Computed values

[HSE06+D3] hexagonal WS2 (space group P-6m2): volume = 18.4 Å³ per atom; vs lab value: WS2 (R3m): volume 17.74 Å³/atom (diffraction)
[PBEsol] tetragonal Cs2CuAuI6 (space group I4/mmm): hole mass (harmonic mean over directions) = 0.274 m_e, shear modulus (Hill average) = 6.39 GPa, Young's modulus (Hill average) = 16.64 GPa, elastic constant C11 = 26.49 GPa, elastic constant C12 = 13.85 GPa
[PBEsol] monoclinic Pb2STe (space group C2/m): volume = 29.2 Å³ per atom
[r²SCAN+D3(BJ)] orthorhombic TiSe3 (space group Cmcm): volume = 21.8 Å³ per atom
[N12] BaZnIn (space group C2/m): calculated band gap = 0.00 eV
[CHGNet 0.3.0 (machine-learned potential)] monoclinic K2Cd2STeSe (space group Cm), (001) plane strained biaxially by +1.5%, remaining dimensions unchanged: energy relative to the unstrained cell = 1.310 meV/atom, mean in-plane stress, positive in tension = 0.408 GPa
[r²SCAN+D3(BJ)] C6H2Cl2N2O (space group P212121), on the lattice of C6H2Br2N2O: electron effective mass = 4.72 electron masses
[r2SCAN] orthorhombic CsRbNiBr5 (space group Imm2): formation energy = -1.38 eV per atom